Calculated properties

CdZnSe2 in I-42d, temperature: 300, grain: 50 by Boltzmann equation in PET-MAD, on a structure that the potential relaxed and DFT didn't => share of the lattice thermal conductivity that is tunnelling between modes at 300 K by the Boltzmann equation in a learned potential 2.21 %, share of the heat-carrying phonons' scattering that is by four-phonon collisions at 300 K by the Boltzmann equation in a learned potential 15.3 %, free path beyond which half of the heat is carried at 300 K by the Boltzmann equation in a learned potential 136.3 nm, lattice thermal conductivity along a at 300 K by the Boltzmann equation in a learned potential 6.25 W/(m K), lattice thermal conductivity along b at 300 K by the Boltzmann equation in a learned potential 6.25 W/(m K), lattice thermal conductivity along c at 300 K by the Boltzmann equation in a learned potential 5.59 W/(m K)
Ta2V3Si in P63/mmc, (11-22) surface by r2SCAN => surface energy 2.69 J/m2
AsCl₅ in Pmmn by the Bethe-Salpeter equation (on r2SCAN's bands) => binding energy of the lowest singlet exciton by the Bethe-Salpeter equation 1.448 eV, height of the lowest singlet exciton above the lowest triplet 306.9 meV, best-polarised oscillator strength of the first bright exciton 1.1 per nm³, total oscillator strength of the first bright exciton 0.36 per nm³, separation of the lowest singlet from the first that isn't dark 543 meV, height of the first bright exciton above the lowest singlet 745 meV
Pb₆CdTe₇ in R3̄ by r2SCAN+rVV10 => volume 33.2 Å³/atom
Sr₃Se₈ in P2₁/c by r2SCAN+rVV10 => magnetic moment 0.00 μB/atom
Bi₂SbS₃ in P3̄m1, temperature: 300, bands: hse06, doping: 20 by Boltzmann transport in two models of scattering (r2SCAN's bands fitted to HSE06's, with spin-orbit coupling) => two-signed Seebeck coefficient at 300 K 0.0 μV/K
LiGa2AlTe3 in P2/c by HSE06 => computed band gap 0.73 eV
alpha-NiS by r2SCAN => largest atomic moment 1.21 μB, magnetisation 0.00 T, lead of parallel spins over the best other order -271 meV per magnetic atom [measured: ordered moment 1.7 μB (NiAs type, for Ni, low-temperature phase, approximate)]
BaZrTe₃ in Pnma by r2SCAN+rVV10 => formation energy -1.48 eV/atom
Pd2Se2S in Pmmn by r2SCAN+rVV10 => formation energy -0.31 eV/atom
NbSe5 in Cmcm, (010) surface by r2SCAN+rVV10 => work function 4.44 eV
PbSnGe2Te4 in R3m by r2SCAN+rVV10 => shear modulus 22 GPa, Young's modulus 55 GPa
V₆NiBe in Pm3̄ by r2SCAN (remark: the magnetic order is undecided) => magnetic moment 0.19 μB/atom
calcite-type ScBO3 in R-3c by r2SCAN => bulk modulus 176 GPa [measured: bulk modulus 166 GPa (synchrotron powder XRD in a diamond anvil cell at room temperature)]
LiAg₃Te in P4/nmm by r2SCAN+rVV10 => shear modulus 14 GPa, Young's modulus 38 GPa
Mg4PdCu in I422 by PBEsol => resistivity at 300 K 6.0 μΩ cm
macedonite (PbTiO₃) by r2SCAN => volume 13.2 Å³/atom [measured: volume 12.68 Å³/atom (298 K, diffraction)]
Sc6AlB8O3 in P-3m1 by r2SCAN => volume 10.1 Å³/atom
HfBeGe in P63/mmc, (11-24) surface by r2SCAN => work function 4.29 eV
K₃TaO₄ in P2/c by HSE06 => computed band gap 5.47 eV
Sc₂IrO₆ in P4₂/mnm by r2SCAN => density 5.98 g/cm³, energy above competing phases 47 meV/atom, cohesive energy 6.00 eV/atom
HfTi₃ in P6₃/mmc by r2SCAN => shear modulus 53 GPa, Young's modulus 138 GPa
Li₂O₂ in P6̄2m by r2SCAN => electronic permittivity 2.75, lowest optical vibration 106 cm⁻¹, highest vibration at Γ, with the longitudinal shift 883 cm⁻¹, polar coupling factor 1/ε∞ − 1/ε0 0.245
AlRh2O6 in P42/mnm by r2SCAN => formation energy -1.52 eV/atom